{"formula": "Mo2O7Sr", "sg": "C2", "xc": "r²SCAN", "B0 [GPa]": 26}
{"formula": "B4CrY", "sg": "Cmmm", "case": "non-spin-polarized", "xc": "r²SCAN", "cell volume per atom [Å3/atom]": 10, "experiment": "B4CrY (Pbam): volume 9.87 Å³/atom (diffraction)"}
{"formula": "As2Co2FeMn5", "sg": "P4_2/mmc", "xc": "r²SCAN", "E_form [eV atom⁻¹]": -0.2}
{"formula": "CsI3Mn", "sg": "P6_3/mmc", "xc": "r2SCAN+U+rVV10", "E_form [eV atom⁻¹]": -1.3}
{"formula": "tetragonal Na2S4SnZn", "xc": "HSEsol", "computed bandgap [eV]": 3.1, "experiment": "band gap 3.1 eV (tetragonal)"}
{"formula": "EuAl2Ge2", "sg": "P-3m1", "xc": "r²SCAN", "ρ [g/cm3]": 5.27, "cohesive energy (E_coh) [eV atom⁻¹]": 3.94, "density of states at the Fermi energy [per eV per atom]": 0.27}
{"formula": "Cs4FeO2I2", "sg": "Immm", "xc": "r2SCAN+rVV10", "cell volume per atom [Å3/atom]": 40}
{"formula": "Bi2Ca", "sg": "I4_1/amd", "xc": "r²SCAN", "net magnetic moment μ [μ_B/atom]": 0.0}
{"formula": "BiCuSeBr2", "sg": "Cmcm", "case": "no spin", "xc": "HSE06+D3", "computed lowest direct bandgap [eV]": 1.28, "ρ [g/cm3]": 7.12}
{"formula": "CmHfTa3C5", "sg": "R3m", "xc": "HSE", "E_form [eV atom⁻¹]": -0.7}
{"formula": "Hf2O6RaSr", "sg": "Imm2", "case": "start: r²SCAN", "xc": "G0W0@r2SCAN", "minimum direct G0W0 band gap (r2SCAN starting point) [eV]": 6.06, "ΔEg (direct minus fundamental, G0W0 from r²SCAN) [eV]": 0.03}
{"formula": "BeCuLuP2", "sg": "P-3m1", "case": "non-spin-polarized", "xc": "r²SCAN", "E_form [eV atom⁻¹]": -0.9}
{"formula": "Ag2MnGaTe4", "sg": "I-4", "case": "double counting: fixed, kelvin: 600", "xc": "PBEsol+DMFT at 600 K with a fixed double counting", "share of the density of states projected onto magnetic ions at the poorer gap edge in dynamical mean-field theory (0 if there is no gap or a wide band sets it) [%]": 0.0}
{"formula": "F7NaY2", "sg": "Cmc2_1", "xc": "GGA-PBE", "cell volume per atom [Å3/atom]": 15}
{"formula": "AcCl3", "sg": "P6_3/m", "xc": "G0W0 with the Bethe-Salpeter equation (from r2SCAN)", "computed optical bandgap at the G0W0/BSE level [eV]": 7.02, "lowest direct excitonic transition energy from G₀W₀ and the Bethe–Salpeter equation [eV]": 7.04, "computed exciton binding energy Eb accounted for in the optical band gap [eV]": 0.71}
{"formula": "K4BeP2", "sg": "R-3m", "xc": "an optimally tuned hybrid", "computed bandgap [eV]": 2.6}
{"formula": "sulvanite (Cu3S4V)", "xc": "r2SCAN+rVV10", "cell volume per atom [Å3/atom]": 19, "experiment": "volume 19.59 Å³/atom (diffraction)"}
{"formula": "F6MgZr", "sg": "R-3", "xc": "r²SCAN", "ρ [g/cm3]": 3.13, "cohesive energy (E_coh) [eV atom⁻¹]": 5.55}
{"formula": "BaCa3Se4", "sg": "P-3m1", "xc": "GGA-PBE", "cell volume per atom [Å3/atom]": 29}
{"formula": "Te2W", "sg": "Pnma", "xc": "r²SCAN", "net magnetic moment μ [μ_B/atom]": 0.0}
{"formula": "Cs3CoFeO5", "sg": "C2221", "xc": "r2SCAN+U", "ρ [g/cm3]": 4.77, "decomposition energy ΔEd (compound minus competing phases) [meV atom⁻¹]": 45}
{"formula": "perovskite-type BRh3Sc", "case": "compare: mixture", "xc": "DFT-LDA", "LDA equilibrium volume [Å3/atom]": 13.17, "E_form calculated within the LDA [eV atom⁻¹]": -0.762, "experiment": "volume 13.56 Å³/atom (diffraction)"}
{"formula": "Fe4Ni5Si3", "sg": "Imm2", "xc": "r²SCAN", "shear modulus G [GPa]": 51, "Young's modulus of elasticity [GPa]": 142}
{"formula": "O8RbScSe2", "sg": "P-3", "xc": "r²SCAN", "cell volume per atom [Å3/atom]": 16}
{"formula": "AlC2NaO6", "sg": "R-3", "xc": "HSE", "E_form [eV atom⁻¹]": -2.0}
{"formula": "AgBa2O4", "sg": "I4/mmm", "xc": "r²SCAN", "E_form [eV atom⁻¹]": -1.8}
{"formula": "Ca2Mn3O8", "sg": "R-3m", "xc": "r²SCAN", "cell volume per atom [Å3/atom]": 12, "experiment": "Ca2Mn3O8 (C2/m): volume 11.53 Å³/atom (diffraction)"}
{"formula": "Cs2F4Hg", "sg": "I4/mmm", "xc": "HSE", "computed lowest direct bandgap [eV]": 5.25, "ρ [g/cm3]": 5.63, "decomposition energy ΔEd (compound minus competing phases) [meV atom⁻¹]": -21}
{"formula": "Ho3Ta2B10", "sg": "C2/m", "xc": "GGA-PBE", "remark": "4f moments left out", "net magnetic moment μ [μ_B/atom]": 0.0}
{"formula": "AgTe2Tl", "sg": "P4/nmm", "xc": "r2SCAN+rVV10", "E_form [eV atom⁻¹]": -0.2, "experiment": "AgTe2Tl (I-4m2): formation enthalpy -62.1 kJ/mol (298 K, EMF)"}
{"formula": "Cs5Nb2Sn10", "sg": "Amm2", "xc": "r²SCAN", "net magnetic moment μ [μ_B/atom]": 0.0}
{"formula": "C2LaLiN4", "sg": "P2_1/m", "xc": "r²SCAN", "net magnetic moment μ [μ_B/atom]": 0.0}